Simulation summary

At the r2SCAN meta-GGA level, trigonal Ti3Al7C2 (#164) shows an electrical resistivity due to phonon scattering at room temperature along the least resistive direction of 9.91 μΩ cm, a maximum-to-minimum directional resistivity ratio of 8.17, a r2SCAN electron-phonon resistivity at 77 K in the Ziman approximation of 1.53 μΩ cm, a temperature coefficient of resistivity (TCR) due to electron-phonon scattering at room temperature, calculated with r2SCAN of 0.396 % per K, a r2SCAN Drude scattering time τ at room temperature of 10.6 fs and a r2SCAN plasma frequency of 5.74 eV.
At the r2SCAN meta-GGA level, monoclinic Sc5O7 (#12) shows an electrical resistivity at 300 K of 56.2 μΩ cm.
According to HSE06 hybrid DFT, cubic ordered Ge0.9375Si0.0625 (#216) has a theoretical bandgap of 0.79 eV.
Measurements on CdTiO3 (R-3) find a band gap of 4.03 eV (film, 174.85 nm, UV-Vis transmission). At the r²SCANh level, ilmenite CdTiO3 shows a theoretical bandgap of 4.41 eV.
According to G₀W₀@r²SCAN, orthorhombic Ag3Au3In (#40) (start: r²SCAN) has a τ_e at 2 eV (G₀W₀) of 13.9 fs, an electron λ_inel (2 eV, G₀W₀) of 12.9 nm, a quasihole lifetime at 2 eV from one-shot GW of 16.5 fs, a hole IMFP at 2 eV (G0W0) of 12.8 nm and an electron λ_inel (5 eV, G₀W₀) of 3.3 nm.
According to r²SCAN+D4, trigonal Sc2HfH6 (#164) has a density ρ of 5.80 g/cm^3, an E_hull (compound itself excluded from the hull) of 6 meV atom⁻¹ and an electronic DOS g(E_F) of 0.18 per eV per atom.
At the OFR2 level, tetragonal Fe4Ni (#87) shows a mean atomic volume of 11.3 Å^3/atom.
According to r²SCAN+rVV10, the (310) surface of orthorhombic InAl2Sb3 (#36) has a surface energy σ of 0.60 J m-2.
At the r2SCAN meta-GGA level, Ti4SiC3 (R-3m) shows a bulk modulus B of 199 GPa.
At the r²SCAN+U level, monoclinic Hg2WO4 (#15) shows a shear modulus G of 20 GPa and an elastic modulus (E) of 53 GPa.
According to r2SCAN meta-GGA, monoclinic RbTeO3 (#15) has a magnetic moment per atom of 0.00 μB/atom.
According to r²SCAN+U, rhombohedral MgFe2PdO6 (#146) has a mean atomic volume of 10.3 Å^3/atom.